DFT results

DFT (r2SCAN) gives N2 Nb1 Ta1 (C2/m) (+3% shear strain between [001] and [010]) a calculated energy band gap of 0.00 eV.

DFT (LDA) gives Hg1 Mn2 Sn1 (Pmmm) (+1.5% biaxial strain in the (100) plane) a calculated energy band gap of 0.00 eV.

hybrid DFT (HSE06) gives NbP (niobium phosphide) (I41md) (+3% uniaxial strain along [001], other dimensions held) a calculated energy band gap of 0.00 eV. In experiments on unstrained NbP (non-centrosymmetric tetragonal, I41md), the band gap is 0 eV (metallic, no gap).

DFT (r2SCAN) predicts that γ-germanium monotelluride (Pnma) has a calculated energy band gap of 0.38 eV. In the lab, GeTe (R3m) shows an optical gap of 0.8 eV (crystalline, approximate absorption edge, probably Burstein-shifted above the true gap).

HSE06@PBE gives Mo1 O6 W1 (P4/n) a calculated energy band gap of 2.51 eV.

PBE+D3(BJ) predicts that Al5 Ga1 P6 (Pm) has a calculated energy band gap of 1.59 eV.

DFT (PBE) gives cubic BaTiO3 (Pm-3m) (+3.6% shear strain between [001] and [110]) a calculated energy band gap of 1.67 eV. Measurements on unstrained BaTiO3 (Pm-3m) find a band gap of 3.41 eV (thermal gap from high-temperature equilibrium conductivity (above 600 C), conductivity minimum vs PO2).

GLLB-SC gives O8 Si1 Sn3 (P2) (+3% uniaxial strain along [100]) a calculated energy band gap of 3.76 eV.

DFT (LDA) predicts that N3 O4 Sc3 Si2 (I-4m2) (at 10 GPa) has a calculated energy band gap of 1.38 eV.

HSE06@PBE predicts that Al5 As4 P1 (I-4) (-1.5% biaxial strain in the (001) plane) has a calculated energy band gap of 1.99 eV.

PBEsol+D3(BJ) predicts that Bi1 Sb1 Se1 Te2 (C2/m) (+0.8% biaxial strain in the (100) plane) (remark: doubtful: the gap is so narrow that the bands may be crossed or inverted) has a calculated energy band gap of 0.02 eV.

DFT (PBE) gives Br3 Ga1 La3 (Pm-3m) a calculated energy band gap of 0.00 eV.

hybrid DFT (HSE06) gives Re1 S3 Se1 Sn1 (P3m1) a calculated energy band gap of 0.00 eV.

DFT (PBEsol) predicts that Ruddlesden–Popper Sr3V2O7 (+2% uniaxial strain along [001], other dimensions held) has a calculated energy band gap of 0.00 eV.

DFT (LDA) gives Bi1 Br1 Nb1 (P3m1) a calculated energy band gap of 0.00 eV.

HSE06@PBE gives RbF (rubidium fluoride) (P63/mmc) a calculated energy band gap of 6.84 eV. In the lab, RbF (NaCl structure, Fm-3m) shows a band gap of 10.3 eV.